Computed values

Compound  Symmetry  System  Method  Remark  Result  experiment
tetragonal hafnium zirconium tin selenide (Hf2ZrSnSe8)  I-42m  -  DFT (r2SCAN)  -  density ρ 6.866 g/cc; mean distance to the closest neighbouring atom 2.617 angstrom; unit cell dimension a 6.499 angstrom; unit-cell parameter c 13.73 angstrom; avg. 1NN shell distance (Se site) 2.701 angstrom  -
InGaO3  C2/m  at 16 GPa  mBJ  -  hole effective mass (harmonic mean over directions) 2.551 m0  -
PbSnO2  -  sheet, +1.5% uniaxial strain along a shortest lattice vector, other dimensions held  DFT (PBEsol)  doubtful  IP 5.69 eV  -
HfZrO4  Pmmn  at 1.5 GPa  DFT (PBEsol)  -  computed lowest direct bandgap 4.189 eV  -
rhombohedral indium manganese hydride (InMnH3)  R3m  -  DFT (PBEsol)  -  density ρ 7.174 g/cc; mean distance to the closest neighbouring atom 1.840 angstrom; unit cell dimension a 4.730 angstrom; unit-cell parameter c 6.193 angstrom; mean distance d_avg of the 2 nearest atoms from the H site 1.737 angstrom  -
wurtzite SiGe  P63mc  -2.25% uniaxial strain along [1-100]  DFT (r2SCAN)  -  mean atomic volume 21.1 Å³ per atom  -
hexagonal Ti2Sn intermetallic  P6_3/mmc  -  MACE-MPA-0 (machine-learned potential)  -  mean atomic volume 18.2 Å³ per atom  volume 17.81 Å³/atom (diffraction)
monoclinic Al4SbPAs2  Pm  -  GFN1-xTB (tight binding)  -  softest optical mode frequency at q = 0 (negative if unstable) -35.62 cm⁻¹  -
cubic tin nitride (Sn3N4)  I-43d  -  SevenNet-l3i5 (machine-learned potential)  -  bulk modulus 92 GPa  Sn3N4 (γ, spinel, Fd-3m): bulk modulus 149 GPa (equation of state)
LuTl3  Pm-3m  -  DFT (PBE)  -  average Fermi velocity 6.828 10⁵ m/s; intraband plasma frequency ωp (isotropic average) 6.630 eV; direction-averaged ρλ 10.81 10⁻¹⁶ Ω m²  -
orthorhombic ordered AlP0.25As0.75  Amm2  under biaxial strain of +2.25% in the (001) plane  DFT (PBE)  -  maximum first-shell bond length around aluminum 2.506 angstrom; out-of-plane strain ε⊥ for the (001) orientation -2.194 %  -
rhombohedral Na6PBi  R-3m  under biaxial strain of +3.6% in the (0001) plane  PW91  -  mean atomic volume 27.2 Å³ per atom  -
hcp Co  P6_3/mmc  -  DFT (PBEsol)  -  net magnetization 1.57 μ_B/atom  saturation moment per atom 1.72 μB (single crystal, Magnetization curves down to 2.4 K)
PtNiGeSi  Pmn21  +3% uniaxial strain along [010]  DFT (LDA)  -  density of electronic states g(E) within roughly 0.2 eV on either side of the Fermi level 0.270 states/eV per atom; E_strained − E_unstrained 5.172 meV per atom; uniaxial stress (tension positive) 3.517 GPa  -
hexagonal AsVSe4  P-6m2  at the lattice parameters of SbVSe4  PBE+D3(BJ)  -  mean distance to the closest neighbouring atom 2.609 angstrom; mean distance d_avg of the 6 nearest atoms from the As site 2.682 angstrom  -
trigonal ordered Ga0.5Al0.5P  P3m1  -  DFT (PBE)  -  mean atomic volume 21.1 Å³ per atom  -
L12 Pt3Sn  -  -  DFT (PBEsol)  -  density of electronic states g(E) within roughly 0.2 eV on either side of the Fermi level 0.300 states/eV per atom; average Fermi velocity 3.087 10⁵ m/s  -
monoclinic ordered W0.5Mo0.5O3  P2_1/m  at 8 gigapascals  DFT (PBEsol)  -  mean atomic volume 13.4 Å³ per atom  -
cubic Al  Fm-3m  -  DFT (r2SCAN)  -  mean atomic volume 15.9 Å³ per atom  volume 16.41 Å³/atom (diffraction)
orthorhombic Te  Cmmm  -  PBE+D3(BJ)  -  density ρ 6.763 g/cc; mean distance to the closest neighbouring atom 3.150 angstrom; unit cell dimension a 4.425 angstrom; cell length b 4.487 angstrom; unit-cell parameter c 3.156 angstrom; shortest distance between tellurium and a neighbouring atom 3.150 angstrom  Te (hexagonal-rhombohedral, P3121): density 6.24 g/cm³ (293 K)
Pb4IBr7  Cm  -  DFT (PBE)  -  computed band gap 2.48 eV  -
trigonal ordered Ge0.25Si0.75  P3m1  under biaxial strain of -1.2% in the (0001) plane  DFT (PBE)  -  E_strained − E_unstrained 4.115 meV per atom; half-trace of the in-plane stress tensor (compression negative) -2.597 GPa  -
monoclinic In2Al2BAs5  Cm  under biaxial strain of -1% in the (001) plane  DFT (PBEsol)  -  maximum first-shell bond length around arsenic 2.628 angstrom; out-of-plane strain ε⊥ for the (001) orientation 0.889 %  -
Rb2Sn2O5  P4/mmm  +1.2% uniaxial strain along [100]  DFT (PBE)  -  unit-cell parameter c 9.313 angstrom; density ρ 5.344 g/cc; mean distance to the closest neighbouring atom 2.239 angstrom; minimum first-shell distance around Sn 2.026 angstrom; maximum first-shell bond length around tin 2.075 angstrom; average transverse strain -0.489 %  -
trigonal gold gallium selenide (AuGaSe2)  P3m1  -  MACE-MPA-0 (machine-learned potential)  -  Voigt–Reuss–Hill shear modulus 7.47 GPa; Young's modulus (Voigt–Reuss–Hill average) 21.26 GPa; elastic stiffness constant C11 49.61 GPa; elastic stiffness constant C12 36.82 GPa; elastic stiffness constant C13 43.18 GPa; elastic stiffness constant C33 84.10 GPa  -
Cs2HfCl6  Fm-3m  -  PET-OMat-S+D3(BJ) (machine-learned potential)  -  longitudinal wave velocity of the polycrystalline aggregate 2.418 km s⁻¹; transverse wave speed cT in a polycrystalline solid 1.171 km s⁻¹; θD from the mean sound velocity 124.2 K  -
monoclinic hafnium platinum selenide (HfPtSe4)  C2/m  under biaxial strain of +2% in the (100) plane  vdW-DF-C09  -  mean atomic volume 23.0 Å³ per atom  -
triclinic Si6C4SnGe  P1  -  DFT (r2SCAN)  -  mean atomic volume 13.7 Å³ per atom  -
Mg2AsBr  R3m  at 4 GPa  PET-OMat-S (machine-learned potential)  -  softest optical mode frequency at q = 0 (negative if unstable) 41.22 cm⁻¹  -
orthorhombic TiAl intermetallic  Pmmm  Pmmm configuration  DFT (PBE)  -  density of electronic states g(E) within roughly 0.4 eV on either side of the Fermi level 0.997 states/eV per atom  -
rhombohedral ordered In0.5Al0.5N  R-3m  -  DFT (PBE)  -  softest optical mode frequency at q = 0 (negative if unstable) 176.5 cm⁻¹; average ε∞ 7.576; n_avg (long-wavelength limit, mean over directions) 2.752; extraordinary minus ordinary refractive index 0.142  -
trigonal ordered Hg0.5Mg0.5Se  P3m1  -  PET-MAD-S 1.6 (machine-learned potential)  without LO-TO splitting  highest phonon wavenumber at q = 0 (without LO–TO splitting) 272 cm⁻¹  -